Calculated properties

Task: estimate the GAM result for TaRu$_{4}$Ge$_{3}$ (#139).
Answer: volume 14.2 Å³/atom

Task: estimate the DFT (r2SCAN) result for In$_{3}$GaP$_{3}$Sb (#8) (uniaxial strain ∥ [010]: +1.5%).
Answer: volume 26.6 Å³/atom

Q: What does DFT-PBEsol give for Hf2Rh6C (Fm-3m)?
A: The volume is 13.8 Å³/atom.

Task: estimate the DFT (r2SCAN) result for Ag$_{4}$Al (#166).
Answer: volume 16.9 Å³/atom

Task: estimate the PET-OMat-S (machine-learned potential) result for Mn2CoInN (P4/mmm).
Answer: volume 11.7 Å³/atom

In the lab, unstrained Cu3AsS4 (Pmn21) shows a volume of 18.27 Å³/atom (diffraction).
Task: estimate the MACE-MPA-0 (machine-learned potential) result for Cu$_{3}$AsS$_{4}$ (#215) (uniaxial strain ∥ [001]: +2%).
Answer: volume 18.8 Å³/atom

Task: estimate the DFT-PBEsol result for LaPtAlO6 (P312) (-2% biaxial strain in the (10-10) plane).
Answer: volume 12.5 Å³/atom

Task: estimate the DFT-PBEsol result for Ag$_{3}$Pd$_{3}$InSb (#44) (biaxially strained by +1.2% in the (010) plane).
Answer: volume 17.2 Å³/atom

In the lab, unstrained BaZnO2 (P3121) shows a volume of 16.84 Å³/atom (diffraction).
Task: estimate the MACE-MPA-0 (machine-learned potential) result for BaZnO$_{2}$ (#152) (uniaxial strain ∥ [0001]: +1%).
Answer: volume 17.7 Å³/atom

Q: What does DFT-PBEsol give for Ge$_{3}$SiC (#8)?
A: The volume is 17.3 Å³/atom.

Task: estimate the DFT-PBEsol result for Hg$_{2}$SnSiAs$_{4}$ (#121).
Answer: volume 26.1 Å³/atom

Q: What does DFT-PBEsol give for TlScF$_{6}$ (#148)?
A: The volume is 16.4 Å³/atom.